Simulation summary

CHGNet 0.3.0 (machine-learned potential) gives vacancy-ordered double perovskite cesium hexachlorotellurate (-2% biaxial strain in the (001) plane) a cell volume per atom of 34.8 Å3/atom. Experiment gives unstrained Cs2TeCl6 (Fm-3m) a volume of 31.65 Å³/atom (diffraction).
PBE+U gives O10SbSr5V2 (Cm, no. 8) a magnetic moment of 0.17 μ_B/atom.
PBE+D3(BJ) predicts that MoS2Se2W (P-6m2, no. 187) has a lowest optical-branch frequency at the BZ center (negative for an imaginary mode) of 32.84 1/cm.
r²SCAN gives HfO3Pd (R-3, no. 148) (+3% uniaxial strain along [0001], other dimensions held) a density of states N(E) averaged over approximately E_F ± 0.2 eV of 1.081 states/eV per atom, a ΔE vs. the undeformed cell of 6.700 meV atom⁻¹ and a uniaxial stress σ (positive in tension) of 5.607 GPa.
GGA-PBE gives MgZn3O4 (Amm2) (-3% uniaxial strain along [010], other dimensions held) a mean nearest-neighbour distance of 1.951 angstrom, a minimum first-shell coordination distance d_min of Zn of 1.951 angstrom and a longest Zn–neighbour distance in the first coordination sphere of 2.035 angstrom.
MACE-MPA-0 (machine-learned potential) predicts that CGe3PbSi3 (R3m, no. 160) (at 1.5 GPa) (remark: doubtful: it relaxed to a cell whose proportions differ from the given one's by over 8%) has a cell volume per atom of 19.8 Å3/atom.
DFT-LDA gives CdHgS2 (R3m, no. 160) a cell volume per atom of 24.6 Å3/atom.
GGA-PBE predicts that Al4AsPSb2 (Pm, no. 6) (remark: doubtful) has an ε_s of 12.7.
PET-OMat-S (machine-learned potential) gives Co4Fe2SiZn (R-3m, no. 166) a C44 of 78.02 GPa.
PW91 predicts that cubic perovskite magnesium zirconate has a m_e* of 0.25 mₑ.
GGA-PBE gives AgPt3 (Pm-3m, no. 221) (remark: doubtful) a density of states N(E) averaged over approximately E_F ± 0.2 eV of 0.883 states/eV per atom.
GGA-PBEsol predicts that N3Sc2Y (P-3m1, no. 164) (-3% biaxial strain in the (0001) plane) has a lattice strain Δd/d_0 of the (0001) planes of 1.453 %.
SevenNet-l3i5 (machine-learned potential) predicts that AgNaO (P4/mmm, no. 123) (remark: without LO-TO splitting) has a maximum zone-center phonon frequency (no LO-TO splitting) of 485 1/cm.
GGA-PBE predicts that Co6NbTa (P4/mmm, no. 123) (-1.6% biaxial strain in the (001) plane) has a density of states N(E) averaged over approximately E_F ± 0.2 eV of 0.931 states/eV per atom.
rev-vdW-DF2 predicts that O2PbSn (Cmc2_1, no. 36) has a cell volume per atom of 18.2 Å3/atom.
GGA-PBEsol gives a 2D sheet of carbon (C) (+0.5% biaxial strain in its plane) a ΔE vs. the undeformed cell of 1.010 meV atom⁻¹ and a mean normal membrane stress (tension positive) of 2.081 N/m.
PET-OMat-S (machine-learned potential) predicts that MoSi6W2 (C222, no. 21) (+2.4% biaxial strain in the (100) plane) has a lowest optical-branch frequency at the BZ center (negative for an imaginary mode) of 127.2 1/cm.
vdW-DF-C09 predicts that Fe9Pd2Pt (P4/mmm, no. 123) (+1% biaxial strain in the (001) plane) has a magnetic moment of 2.09 μ_B/atom.
GW (G₀W₀@PBE) gives CaMg2Sb2 (P-3m1, no. 164) (+2.4% biaxial strain in the (10-10) plane) a theoretical direct band gap of 2.157 eV.
revPBE gives Ta3SnS6 (P63/mcm) (-2% biaxial strain in the (0001) plane) a theoretical energy gap of 0.00 eV.
GGA-PBE predicts that HfTi3O8 (Cm) (-2.25% biaxial strain in the (001) plane, other dimensions held) has a mean nearest-neighbour distance of 1.847 angstrom, a minimum first-shell coordination distance d_min of Ti of 1.744 angstrom and a longest Ti–neighbour distance in the first coordination sphere of 1.962 angstrom.
rev-vdW-DF2 gives Al8S3Se3Te2 (Cm, no. 8) a cell volume per atom of 25.4 Å3/atom.
GGA-PBE gives Al2HfO6Sr (P4/mmm, no. 123) a hole conductivity effective mass (directional harmonic mean) of 0.828 mₑ.
GGA-PBEsol predicts that I4Li2Mg (P-42m, no. 111) (remark: doubtful; without LO-TO splitting) has a maximum zone-center phonon frequency (no LO-TO splitting) of 451 1/cm.